Calculated properties

When LaGeTe3 (space group P-31m) is calculated with MGGAC, the CBM effective mass is 0.50 m₀.
We ran DFT-PBEsol on MoCo2Pt (space group P4/mmm) and found that its magnetization M is 0.05 μB/atom.
We ran PET-OMat-S (machine-learned potential) on antiperovskite La3InN (space group Pm-3m) (+4.5% biaxial strain in the (001) plane) and found that its volume is 29.0 Å^3/atom. When unstrained La3InN (Pm-3m) is measured, the volume is 26.96 Å³/atom (diffraction).
When La2CoIn8 (space group P4/mmm) is calculated with GAM, the density of states within about 0.4 eV of the Fermi energy is 0.596 states/eV per atom.
We ran rVV10 on CBr2Se4 (space group Pna2_1) and found that its lowest Γ-point phonon frequency excluding acoustic modes (imaginary reported as negative) is 16.35 cm-1.
When Na2ZnSnSSe3 (space group Cm) is calculated with hybrid DFT (HSE06), the CBM effective mass is 0.21 m₀.
We ran DFT-PBEsol on DyCu2Si2 (space group I4/mmm) (uniaxial [001] strain of +1%) and found that its density of states within about 0.2 eV of the Fermi energy is 1.598 states/eV per atom, its spin polarisation of the electronic states near the Fermi level is -83.47 %, its max. atomic spin moment ms is 4.653 μ_B, its energy difference ΔE with respect to the unstrained lattice is 0.635 meV/atom and its axial stress under uniaxial loading (tensile positive) is 1.655 GPa. Measurements on unstrained DyCu2Si2 (I4/mmm) find an ordered moment of 8.3 μB (for Dy).
When WZrSTe3 (space group P3m1) is calculated with DFT-PBEsol (remark: doubtful), the density of states within about 0.2 eV of the Fermi energy is 0.370 states/eV per atom.